DFT results

Rb3Cr4O12 in #146 by the learned potential PET-OMATPES, at its own relaxed structure and not DFT's -> volume in a learned potential, at its own relaxed structure 16.63 Å³ per atom, formation energy in a learned potential, at its own relaxed structures -2.051 eV per atom, energy above rivals in a learned potential, at its own relaxed structures 65 meV per atom
Rb2MgZnH6 in Fm-3m by the learned potential PET-MAD, at its own relaxed structure and not DFT's -> volume in a learned potential, at its own relaxed structure 12.88 Å³ per atom, formation energy in a learned potential, at its own relaxed structures -0.219 eV per atom, energy above rivals in a learned potential, at its own relaxed structures 101 meV per atom
B6Bi in #164 by the learned potential PET-MAD, at its own relaxed structure and not DFT's -> volume in a learned potential, at its own relaxed structure 12.51 Å³ per atom, formation energy in a learned potential, at its own relaxed structures 0.172 eV per atom, energy above rivals in a learned potential, at its own relaxed structures 172 meV per atom
AcFe5As3 in #11 by the learned potential PET-OMATPES, at its own relaxed structure and not DFT's -> volume in a learned potential, at its own relaxed structure 17.03 Å³ per atom, formation energy in a learned potential, at its own relaxed structures -0.326 eV per atom, energy above rivals in a learned potential, at its own relaxed structures 103 meV per atom
U2SiBiN in #129 by the learned potential PET-OMATPES, at its own relaxed structure and not DFT's -> volume in a learned potential, at its own relaxed structure 22.11 Å³ per atom, formation energy in a learned potential, at its own relaxed structures -0.802 eV per atom, energy above rivals in a learned potential, at its own relaxed structures 111 meV per atom
Th4U3Ru3 in #186 by the learned potential PET-OMATPES, at its own relaxed structure and not DFT's -> volume in a learned potential, at its own relaxed structure 25.07 Å³ per atom, formation energy in a learned potential, at its own relaxed structures -0.244 eV per atom, energy above rivals in a learned potential, at its own relaxed structures 117 meV per atom
Sc6Ni8Pt8Si7 in #225 by the learned potential PET-OMATPES, at its own relaxed structure and not DFT's -> volume in a learned potential, at its own relaxed structure 14.40 Å³ per atom, formation energy in a learned potential, at its own relaxed structures -0.913 eV per atom, energy above rivals in a learned potential, at its own relaxed structures 66 meV per atom
KNaBa2Fe2O6 in #164 by the learned potential PET-OMATPES, at its own relaxed structure and not DFT's -> volume in a learned potential, at its own relaxed structure 17.66 Å³ per atom, formation energy in a learned potential, at its own relaxed structures -1.944 eV per atom, energy above rivals in a learned potential, at its own relaxed structures 187 meV per atom
LiZnP in #129 by the learned potential PET-MAD, at its own relaxed structure and not DFT's -> volume in a learned potential, at its own relaxed structure 15.79 Å³ per atom, formation energy in a learned potential, at its own relaxed structures -0.577 eV per atom, energy above rivals in a learned potential, at its own relaxed structures 91 meV per atom; vs experimental value: LiZnP (F-43m): volume 16.08 Å³/atom (diffraction)
RbMnHCl2 in #123 by the learned potential PET-OMATPES, at its own relaxed structure and not DFT's -> volume in a learned potential, at its own relaxed structure 21.30 Å³ per atom, formation energy in a learned potential, at its own relaxed structures -1.367 eV per atom, energy above rivals in a learned potential, at its own relaxed structures 92 meV per atom
NiGeAs in #63 by the learned potential PET-OMATPES, at its own relaxed structure and not DFT's -> volume in a learned potential, at its own relaxed structure 16.35 Å³ per atom, formation energy in a learned potential, at its own relaxed structures 0.064 eV per atom, energy above rivals in a learned potential, at its own relaxed structures 295 meV per atom
MnB2O4 in C2/c by the learned potential PET-OMATPES, at its own relaxed structure and not DFT's -> volume in a learned potential, at its own relaxed structure 8.46 Å³ per atom, formation energy in a learned potential, at its own relaxed structures -2.417 eV per atom, energy above rivals in a learned potential, at its own relaxed structures 19 meV per atom